Computed values

Within PET-OMat-S (machine-learned potential), potassium manganese phosphide (KMnP) in P4/nmm, #129 (+1.5% biaxial strain in the (001) plane) (remark: not the ground state) is found to have a volume of 26.2 Å^3/atom. Experiment gives unstrained KMnP (P4/nmm) a volume of 23.36 Å³/atom (diffraction).
Within SevenNet-0 (machine-learned potential), Mn2Fe2CoNi3 in P4mm (at 20 GPa) is found to have a volume of 10.0 Å^3/atom.
LiLaTa2O7 in I-4m2 was studied in DFT-PBEsol, where its volume equals 13.4 Å^3/atom.
Sr2MgWO6 in Fm-3m (at 2 GPa) was studied in DFT-PBE, where its volume equals 12.6 Å^3/atom.